DFT results

Q: What does HSE06 give for SbF3 [Ama2]?
A: The volume per atom is 17.9 Å³/atom.
In experiments on it, the volume is 16.76 Å³/atom (diffraction).

Task: estimate the r²SCAN+D3 result for cubic perovskite ZnKF3.
Answer: ε(0) 8.1
Experimentally, it has a static permittivity of 8.6 (single crystal, infrared reflectivity at room temperature).

Q: What does HSE06 give for BaIn2O4 [P21/c] (on the r2SCAN structure)?
A: The calculated band gap is 2.71 eV.
In the lab, it shows a band gap of 2.8 eV (monoclinic, powder, diffuse reflectance).

Q: What does r2SCAN give for CdI2-type VCl2 [P-3m1]?
A: The ΔHf is -1.72 eV per atom.
As measured, it has a formation enthalpy of -452 kJ/mol (298 K).